Calculated properties

When 4H-ZnS (P63mc) is calculated with AMSET without the carriers' screening of phonons (r2SCAN's bands fitted to HSE06's, with spin-orbit coupling), the n-type carrier mobility at 600 K computed with AMSET is 83 cm²/Vs, the maximum n-type power factor at 600 K (AMSET) is 3.7 μW/(cm K²), the AMSET thermopower at n = 10¹⁹ cm⁻³ and T = 600 K is -188 uV/K, the zT_max (n-type, 600 K, assumed κ_lat) is 0.19, the second-best-axis μn at 600 K computed with AMSET is 82 cm²/Vs and the polar optical phonon scattering rate of electrons in the pure crystal at 600 K is 94.3 per ps.
We ran r2SCAN meta-GGA on the (010) face of monoclinic Ti3SnO8 (P2) and found that its surface energy σ is 1.33 J/m^2.
We ran r2SCAN+rVV10 on Ti4CoSb2 (I4/mcm) and found that its shear modulus of elasticity is 67 GPa and its Young's modulus is 163 GPa.
We ran r2SCAN meta-GGA on monoclinic Ca2Pd2In (C2/c) and found that its shear modulus of elasticity is 26 GPa and its Young's modulus is 68 GPa.
We ran r2SCAN meta-GGA on the (11-21) surface of Hf6PtAl2 (P-62m) and found that its surface energy σ is 1.95 J/m^2.
We ran r2SCAN+rVV10 on rhombohedral CdInAsS (R3m) and found that its calculated E_gap is 0.53 eV.
When tetragonal AgInGeSe4 (I-4) is calculated with derived from AMSET without the carriers' screening of phonons (r2SCAN's bands fitted to HSE06's, with spin-orbit coupling), and from the phonons' Boltzmann equation (r2SCAN+rVV10), the n-type zT_max at 900 K with κ_lat extrapolated from 300 K is 0.59.
We ran phonons alone in PBEsol, with the spins held in order, at 300 K on MnFe14Ga (Cmmm) and found that its electron mean free path due to electron-phonon scattering at 300 K is 4.8 nm and its intrinsic (phonon-limited) resistivity ρ at 300 K is 29.51 μΩ·cm.
We ran ensemble Monte Carlo (on r2SCAN's valleys corrected by HSE06, with an input set by hand) on InSnS3 (P-31m) (bands: hse06, direction: fastest, kelvin: 300, field: 100, length: 50, deformation: 1.85) (remark: with an input chosen by hand, with the atoms held under strain) and found that its transient electron drift velocity averaged over the initial 50 nm at 100 kV/cm is 2.25 10⁷ cm/s and its Monte Carlo electron mobility along the field is 470 cm²/Vs.
We ran strained cells' levels (r2SCAN, without spin-orbit coupling) on orthorhombic CuAlSeS (I2_12_12_1) and found that its deformation potential constant E1 for electrons is 5.0 eV.
When thiospinel CuIr2S4 (Fd-3m) is calculated with r2SCAN meta-GGA, the volume per atom is 17.1 Å³/atom. In the lab, it shows a volume of 17.05 Å³/atom (295 K, diffraction).
When the (100) face of monoclinic La3Mg7Sn4 (C2/m) is calculated with r2SCAN meta-GGA, the surface energy σ is 0.86 J/m^2.
We ran r2SCAN meta-GGA on the (0001) face of trigonal Gd2SiI2 (P-3m1) and found that its ionization potential is 4.88 eV.
We ran r2SCAN meta-GGA on hexagonal BaTiO3 (P6_3/mmc) and found that its magnetic moment is 0.00 μ_B/atom.
When CdI2-type HfTe2 is calculated with r2SCAN meta-GGA, the shear modulus of elasticity is 16 GPa and the Young's modulus is 37 GPa.
When BaGdCl5 (C2/c) is calculated with r2SCAN+rVV10, the incompressibility is 45 GPa.
We ran r2SCAN meta-GGA on tetragonal MgPt5P (P4/mmm) and found that its attenuation length at a wavelength of 30.4 nm from time-dependent DFT is 11.1 nm, its attenuation length at a wavelength of 58.4 nm from time-dependent DFT is 6.1 nm, its R(30.4 nm) from TDDFT is 2.15 % and its R(58.4 nm) from TDDFT is 17.3 %.
When tetragonal CaTi4O9 (P4/n) is calculated with r2SCAN meta-GGA, the incompressibility is 41 GPa.
We ran GGA-PBEsol on the (010) face of monoclinic InGa2AlO6 (C2/c) and found that its surface energy σ is 1.26 J/m^2.
We ran HSE06, on the structure from r2SCAN+U on orthorhombic Mg2VO3 (Immm) and found that its high-frequency relative permittivity is 3.69.
When Sc6SeS5 (C2/m) is calculated with phonons alone in r2SCAN, at 300 K, the conduction-electron mean free path at 300 K calculated with r2SCAN plus any correction for spin-orbit interaction is 3.3 nm and the intrinsic (phonon-limited) resistivity ρ at 300 K is 45.01 μΩ·cm.
We ran Boltzmann equation in r2SCAN+rVV10 on Rb2MgGeTe4 (I-42m) and found that its coherence fraction κC/(κP + κC) at 300 K from r2SCAN BTE calculations is 6.41 %, its κph anisotropy ratio (max/min, 300 K, r2SCAN-BTE) is 2.08, its smallest principal value of the lattice thermal conductivity tensor at 300 K from the Boltzmann transport equation with r²SCAN is 0.82 W/mK, its r2SCAN BTE mode-averaged phonon linewidth normalized by frequency at 300 K is 1.99 % and its isotropically averaged lattice contribution to the thermal conductivity at 300 K (vdW-corrected r2SCAN) is 1.11 W/mK.
We ran r2SCAN+rVV10 on orthorhombic Bi2Se3 (Pnma) and found that its shear modulus of elasticity is 14 GPa and its Young's modulus is 37 GPa. Experiment gives Bi2Se3 (R-3m) a Young's modulus of 58.6 GPa (thin film on sapphire, approximate value).
We ran r2SCAN meta-GGA on the (110) surface of Hg4Te3S (P-4m2) and found that its ionization potential is 5.30 eV.
We ran the Bethe-Salpeter equation for an X-ray absorption spectrum (on r2SCAN's bands) on ZnGa2GeN4 (Pmn21) (remark: at one of N's 3 sites) and found that its BSE absorption cross-section at the first N K-edge peak is 2.90 Mb.
We ran r2SCAN meta-GGA on the (10-11) face of Zr2InC MAX phase (P6_3/mmc) and found that its surface energy σ is 1.89 J/m^2.
When orthorhombic Sc7Si2Te2 (Imm2) is calculated with PBEsol, quasi-harmonic to first order, the PBEsol coefficient of linear thermal expansion (CLTE) at 300 K, averaged over the three axes is 11.6 ppm/K, the average linear thermal expansion coefficient from 300 to 1000 K calculated with PBEsol is 12.3 ppm/K, the mode-averaged Grüneisen parameter at 300 K calculated with the PBEsol functional is 1.50 and the αV BT (300 K, PBEsol) is 2.77 MPa/K.
When tetragonal CuGa3P2Se2 (P-4m2) (temperature: 300, bands: hse06, carriers: electrons, doping: 19) is calculated with strained cells' levels (r2SCAN, without spin-orbit coupling), the deformation potential constant E1 for electrons is 6.3 eV.
When rhombohedral Na4Cu3FeO8 (R-3m) is calculated with r2SCAN+U with independent particles and r2SCAN+U's gap, at long wavelengths, the long-wavelength birefringence in the independent-particle approximation is 0.511 and the independent-particle refractive index in the long-wavelength limit is 2.67.
We ran r2SCAN meta-GGA on Cu2MgSnS4 (I-42m) and found that its calculated density is 4.01 g/cm³, its energy relative to the most stable decomposition products is 19 meV atom⁻¹ and its atomization energy per atom is 3.80 eV per atom.
When the (11-1) surface of HfTi5C3 (C2/m) is calculated with r2SCAN meta-GGA, the work function Φ is 4.48 eV.
When triclinic BaGa2SiSe6 (P1) is calculated with HSEsol, the volume per atom is 25.8 Å³/atom.